{"formula": "calcium cadmium zinc telluride (CaCdZn₂Te₄)", "sg": "No. 115", "xc": "PBE0", "theoretical smallest direct gap [eV]": 2.657}
{"formula": "yttrium copper arsenide (YCu₃As₂)", "sg": "No. 164", "xc": "r2SCAN", "near-Fermi-level density of states (DOS, window half-width ≈ 0.2 eV) [states/eV per atom]": 0.054}
{"formula": "hafnium titanium nitride (HfTi₂N₂)", "sg": "No. 71", "case": "at 10 GPa", "xc": "HSE06", "theoretical electronic band gap [eV]": 0.0}
{"formula": "intermetallic Ni₂AuGa", "sg": "No. 123", "xc": "PBEsol", "average Fermi velocity [10⁵ m/s]": 2.111}
{"formula": "ordered Zr₀.₅Ti₀.₅SnSSe₃", "sg": "No. 8", "xc": "B1WC", "remark": "doubtful", "theoretical electronic band gap [eV]": 1.0}
{"formula": "yttrium silver selenide (YAgSe₂)", "sg": "No. 113", "xc": "HSE06", "theoretical electronic band gap [eV]": 1.8}
{"formula": "rubidium magnesium thallium fluoride (RbMgTlF₄)", "sg": "No. 107", "case": "+1.2% biaxial strain in the (001) plane", "xc": "PBE0+SOC", "theoretical smallest direct gap [eV]": 5.878}
{"formula": "spinel tin nitride", "sg": "No. 227", "xc": "r²SCAN+rVV10+SOC", "theoretical smallest direct gap [eV]": 0.904, "expt.": "band gap 1.6 eV (γ, spinel, direct, approximate)"}
{"formula": "sodium indium niobium oxide (Na₂InNbO₄)", "sg": "No. 121", "xc": "HSE06", "remark": "doubtful: it relaxed to a cell whose proportions differ from the given one's by over 8%", "theoretical smallest direct gap [eV]": 3.797, "hole conductivity effective mass (directional harmonic mean) [m0]": 1.891}
{"formula": "Ge₂BiInTe₅", "sg": "No. 8", "xc": "vdW-DF2", "V/N [A^3/atom]": 38}
{"formula": "NiGeSb", "sg": "No. 166", "case": "on the lattice of NiSnSb", "xc": "PBEsol", "ρλ along the c-axis [10⁻¹⁶ Ω m²]": 9.650}
{"formula": "InAlSb2", "sg": "R3m", "xc": "RS-DDH", "theoretical smallest direct gap [eV]": 0.862}
{"formula": "B₅P₂AsBi₂", "sg": "No. 5", "case": "at 5 GPa", "xc": "r²SCAN+D3(BJ)", "average high-frequency dielectric constant": 11.71, "isotropically averaged refractive index n(λ → ∞)": 3.422}
{"formula": "sodium thallium iodide (Na₄TlI₅)", "sg": "No. 71", "xc": "HSE06", "ρ [g/cm^3]": 4.222, "⟨dNN⟩ [Å]": 3.247, "unit cell dimension a [Å]": 4.640, "cell length b [Å]": 6.716, "lattice parameter c [Å]": 23.50, "average Tl-site bond length (6 nearest neighbors) [Å]": 3.445}
{"formula": "Ca2LaNbO6", "sg": "R3", "case": "+2% biaxial strain in the (0001) plane", "xc": "LDA", "elastic strain energy [meV per atom]": 8.655, "avg. in-plane stress (+ = tension) [GPa]": 5.089}
{"formula": "intermetallic CrAu₄", "sg": "No. 12", "xc": "HSEsol", "magnetic moment per atom [μ_B/atom]": 0.0}
{"formula": "Be₄Si₃CN₈", "sg": "No. 5", "xc": "PBEsol", "remark": "doubtful: the cell and its end members may not have kept one structure", "excess enthalpy over a mechanical mixture of I-42d BeCN₂ and I-42d BeSiN₂ [meV per atom]": 96.12}
{"formula": "tin platinum sulfide (SnPtS₄)", "sg": "No. 156", "case": "2 + 2 superlattice", "xc": "r²SCAN+D3(BJ)", "V/N [A^3/atom]": 21}
{"formula": "Sn₂CGe", "sg": "No. 115", "xc": "r2SCAN", "remark": "without LO-TO splitting", "highest-frequency Γ mode without LO–TO splitting [1/cm]": 506}
{"formula": "ZrAl3-type Pd3In", "sg": "I4/mmm", "case": "+2% biaxial strain in the (100) plane", "xc": "PBEsol", "elastic strain energy [meV per atom]": 6.987, "avg. in-plane stress (+ = tension) [GPa]": 3.343}
{"formula": "NaIrS2", "sg": "R3m", "xc": "HSE06", "theoretical smallest direct gap [eV]": 2.147}
{"formula": "ScVO4", "sg": "P2/c", "case": "-1.6% uniaxial strain along [010]", "xc": "r2SCAN", "V/N [A^3/atom]": 10, "expt.": "unstrained ScVO4 (I41/amd): volume 11.72 Å³/atom (diffraction)"}
{"formula": "intermetallic Pt₂Pd₂Mg", "sg": "No. 71", "xc": "optB88-vdW", "near-Fermi-level density of states (DOS, window half-width ≈ 0.4 eV) [states/eV per atom]": 0.956}
{"formula": "K₂RbFrOBr₂", "sg": "No. 107", "xc": "r2SCAN", "average high-frequency dielectric constant": 2.721, "isotropically averaged refractive index n(λ → ∞)": 1.649}
{"formula": "Al₂GaP₂Sb", "sg": "No. 44", "case": "on the lattice of GaAl2P2As", "xc": "DD-RSH-CAM", "theoretical smallest direct gap [eV]": 1.420}
{"formula": "PtS", "sg": "P42/mmc", "case": "+0.75% shear strain between [001] and [100]", "xc": "r2SCAN", "⟨dNN⟩ [Å]": 2.321, "shortest Pt–neighbor distance in the first coordination shell [Å]": 2.321, "d_max from Pt to its first coordination shell [Å]": 2.323}
{"formula": "NbRhPtPd", "sg": "I-4m2", "case": "on the lattice of NbRhPtCu", "xc": "r2SCAN", "phonon-limited basal-plane resistivity at 300 K [μΩ-cm]": 18.81, "phonon-limited electrical resistivity ρc at 300 K [μΩ-cm]": 14.14, "EPC constant λ": 0.323, "electronic mean free path at T = 300 K [nm]": 8.050}
{"formula": "Al₂CdSeTe₃", "sg": "No. 1", "case": "+1.5% uniaxial strain along [010]", "xc": "PBEsol", "elastic strain energy [meV per atom]": 0.625, "longitudinal stress in uniaxial tension (+) or compression (−) [GPa]": 0.448}
{"formula": "Ga₃PAsSb", "sg": "No. 21", "xc": "r2SCAN", "lowest zone-center optical phonon frequency (negative if imaginary) [1/cm]": 66.53, "average lattice thermal conductivity at 300 K [W/m·K]": 21.54, "direction-averaged lattice contribution to the thermal conductivity at 300 K with every element isotopically pure [W/m·K]": 21.93}
{"formula": "ordered Sc₀.₅In₀.₂₅Al₀.₂₅N", "sg": "No. 65", "xc": "PET-OMat-S (machine-learned potential)", "remark": "without LO-TO splitting", "highest-frequency Γ mode without LO–TO splitting [1/cm]": 643}
{"formula": "NbZnLaCaO₆", "sg": "No. 1", "xc": "r2SCAN", "remark": "doubtful", "hole conductivity effective mass (directional harmonic mean) [m0]": 0.734}
{"formula": "Ba4MgSe5", "sg": "R-3m", "xc": "PET-OMAD-S (machine-learned potential)", "K0 [GPa]": 42}